Calculated properties

compound	space group	case	method	result	measured
CrAg₃O₄Cl	P4/nmm	-	DFT-LDA	a-axis lattice constant 7.151 Å; c 5.117 Å; density ρ 6.030 g/cm³; nearest-neighbor distance averaged over all atoms 1.985 Å; mean interatomic distance between chlorine and its 6 nearest neighbouring atoms 2.606 Å	a = 7.389, c = 5.306 Å (293 K, diffraction)
TiSr₂GeO₆	Fm-3m	-	HSE03	calculated maximum bandgap in the neighbourhood of the Fermi energy 4.212 eV; calculated energy of the lowest unoccupied state relative to the highest occupied state 4.212 eV	-
Y2CoAgBi2	R3m	-	PET-OMat-S (machine-learned potential)	elastic stiffness constant C44 39.38 GPa	-
Ga₃Te₂Se	Cm	two-dimensional crystal, 2 layers	r2SCAN+rVV10	ionisation energy 5.28 eV	-
SnNiLaH₂	P6₃/mmc	(11-20) slab, 4.4 Å film	GGA-PBE	γ_surf 0.99 J m-2	-
niobium(IV) oxide	P6₃/mmc	-	DFT-LDA	V/N 11.9 Å3/atom	NbO2 (I41/a): volume 11.69 Å³/atom (diffraction)
HfMoN2	P-6m2	-	SevenNet-0 (machine-learned potential)	V/N 12.8 Å3/atom	-
InTlP₂	R3m	-	GGA-PBE	a-axis lattice constant 4.268 Å; c 20.90 Å; density ρ 5.757 g/cm³; nearest-neighbor distance averaged over all atoms 2.598 Å; minimum atomic pair distance r_min 2.582 Å	-
MoWSe₄	P-6m2	-	HSE	calculated maximum bandgap in the neighbourhood of the Fermi energy 1.277 eV; calculated energy of the lowest unoccupied state relative to the highest occupied state 1.277 eV	Mo0.5W0.5Se2 (monolayer, P63/mmc): optical gap 1.57 eV (monolayer, 300 K, photoluminescence)
2H delafossite silver aluminium oxide	-	-	HSE06+D3(BJ)	calculated maximum bandgap in the neighbourhood of the Fermi energy 2.980 eV; calculated energy of the lowest unoccupied state relative to the highest occupied state 2.980 eV	AgAlO2 (Pna21): band gap 2.95 eV (powder)
diamond cubic Si	Fd-3m	neutral Li interstitial, 54-atom cell	GGA-PBEsol	calculated maximum bandgap in the neighbourhood of the Fermi energy 0.456 eV; calculated energy of the lowest unoccupied state relative to the highest occupied state 0.000 eV	undoped Si (Fd-3m): band gap 1.11 eV (indirect)
WMoSSe3	Pmn21	-	PET-OMat-S+D3(BJ) (machine-learned potential)	compression modulus 56 GPa	-
antifluorite Li2Se	Fm-3m	(111) surface, 17.2 Å film	HSE	ionisation energy 5.16 eV	-
NbTiB₂	Amm2	(010) slab, 9.9 Å film	GGA-PBE	E_vac − EF 3.86 eV	-
hcp metallic silver	-	(10-10) slab, 14.9 Å film	GGA-PBEsol	E_vac − EF 4.49 eV	Ag (phase not stated): work function 4.3 eV (in vacuum)
NiCoMn₂	P4/mmm	-	GGA-PBEsol	lowest zone-center optical phonon frequency (negative if imaginary) 195.9 cm-1	-